Computed values

formula & space group & system & theory & remark & result & experiment \\
\hline
B₄TiY & No. 47 & - & PBEsol+DMFT & - & calculated VBM–CBM gap 0.00 eV & - \\
Sc$_{3}$ZnIn$_{3}$Si$_{2}$ & P-62m & - & PET-OMAD-S (machine-learned potential) & - & lowest zone-centre optic mode frequency (negative when imaginary) 69.37 1/cm & - \\
Ba$_{2}$CuZn & R3m & - & PET-OMat-S (machine-learned potential) & doubtful: it includes the strain energy of another functional's geometry & E$_{f}$ -0.13 eV/atom & - \\
Pd$_{5}$AgSi & P4/mmm & - & r2SCAN meta-GGA & - & E$_{f}$ -0.36 eV/atom & - \\
wurtzite boron monophosphide & - & uniaxially strained by +0.8% along [11-20] & CAM-B3LYP & - & cell volume per atom 11.7 Å3/atom & unstrained BP (F-43m): volume = 11.68 Å³/atom (diffraction) \\
Cd$_{2}$MnICl$_{5}$ & Cm & - & r2SCAN+rVV10 & - & theoretical density 4.068 g/cm3; average nearest-neighbor distance 2.594 Å; cell length a 6.713 Å; unit-cell parameter b 11.45 Å; c-axis length 6.200 Å; ∠(a, c) of the conventional cell 90.41 deg & - \\
Ti$_{2}$ZnAl & I4/mmm & - & r2SCAN meta-GGA & - & calculated VBM–CBM gap 0.00 eV & - \\
Zr3TiBi2P2 & P3m1 & - & SevenNet-l3i5 (machine-learned potential) & - & lowest zone-centre optic mode frequency (negative when imaginary) 56.00 1/cm & - \\
bcc vanadium metal & - & - & HSE06 hybrid DFT & - & N(E) within ~0.4 eV of E$_{F}$ 1.284 states/eV per atom & - \\
Rb$_{2}$CaCl$_{2}$I$_{2}$ & I4/mmm & under 3 GPa pressure & DFT (PBEsol) & - & cell volume per atom 32.5 Å3/atom & - \\
ordered ZnS$_{0.5}$Te$_{0.5}$ & R3m & - & r2SCAN-L & - & calculated direct gap E$_{g}$,dir 0.633 eV & - \\
Cu$_{2}$MgI$_{4}$ & I-42m & - & r2SCAN meta-GGA & - & cell volume per atom 32.7 Å3/atom & - \\
ZrRh2Cu & P4/mmm & - & rev-vdW-DF2 & - & N(E) within ~0.2 eV of E$_{F}$ 0.902 states/eV per atom; mean Fermi velocity ⟨v$_{F}$⟩ 2.889 10⁵ m/s & - \\
SrCaTi$_{2}$O$_{6}$ & R3 & - & r2SCAN+D3(BJ)-ATM & - & E$_{f}$ -3.40 eV/atom & - \\
C11b Cr$_{2}$Al & I4/mmm & uniaxially strained by +2% along [100] & PET-OMat-S (machine-learned potential) & - & lowest zone-centre optic mode frequency (negative when imaginary) 220.1 1/cm & - \\
bismuth thiobromide & P-1 & - & rVV10 & - & maximum phonon frequency at Γ (simulation cell) 268.1 1/cm & - \\
MgSrF$_{2}$ & R-3m & - & r2SCAN meta-GGA & without LO-TO splitting & highest optical phonon frequency at Γ 311 1/cm & - \\
InAl$_{7}$As$_{5}$Sb$_{3}$ & R3m & - & HSE06 hybrid DFT & - & calculated VBM–CBM gap 1.23 eV & - \\
trirutile zinc tantalate & - & uniaxially strained by +3% along [001] & DD-r2SCANH & - & calculated VBM–CBM gap 4.94 eV & unstrained ZnTa2O6 (Pbcn): band gap = 4.36 eV \\
ErFe2Si2 & I4/mmm & +2% biaxial strain in the (001) plane, other dimensions held & HSE06 hybrid DFT & doubtful & N(E) within ~0.2 eV of E$_{F}$ 0.248 states/eV per atom & - \\
Pd7Zn & I4/mmm & - & MS-B86bl & - & cell volume per atom 14.6 Å3/atom & - \\
Zr$_{2}$TiPt & P4/mmm & - & DFT-LDA & - & bulk modulus 150 GPa & - \\
Ag₂BeSe₄Ti & No. 82 & - & r2SCAN meta-GGA & - & static k value 12.0 & - \\
RuNiMgGa & F-43m & - & DFT (PBEsol) & - & calculated VBM–CBM gap 0.00 eV & - \\
LaCoAs & I41md & - & r2SCAN meta-GGA & - & lowest zone-centre optic mode frequency (negative when imaginary) 85.97 1/cm & - \\
GaAl$_{2}$BN$_{4}$ & I-42m & under 9 GPa pressure & r2SCAN meta-GGA & doubtful: two programs disagree under PBEsol & lattice contribution to the c-axis thermal conductivity at 300 K 84.31 W m-1 K-1 & - \\
Ba$_{2}$Y$_{2}$LiAg$_{3}$ & I4mm & uniaxially strained by -0.5% along [001] & SOGGA11 & - & N(E) within ~0.2 eV of E$_{F}$ 0.994 states/eV per atom; strain energy per atom 0.185 meV per atom; uniaxial tensile stress (negative in compression) -0.207 GPa & - \\
Mo$_{2}$PtCo & Pmm2 & - & DFT (PBEsol) & - & bulk modulus 293 GPa & - \\
CdZn2S2Te & P3m1 & - & HISS & - & calculated VBM–CBM gap 1.54 eV & - \\
Ta$_{2}$W$_{2}$Nb & C2/m & - & r2SCAN meta-GGA & - & mean bond length between the Nb site and its 8 nearest neighbours 2.819 Å & - \\
VWAl & Cmcm & - & PET-OMat-S (machine-learned potential) & without LO-TO splitting & highest optical phonon frequency at Γ 381 1/cm & - \\
D022 vanadium trialuminide & I4/mmm & biaxial ε$_{∥}$ = +1%, (110) plane & r2SCAN meta-GGA & - & N(E) within ~0.2 eV of E$_{F}$ 0.217 states/eV per atom; mean Fermi velocity ⟨v$_{F}$⟩ 2.029 10⁵ m/s; strain energy per atom 3.056 meV per atom; average in-plane normal stress (+ tensile, − compressive) 3.308 GPa & - \\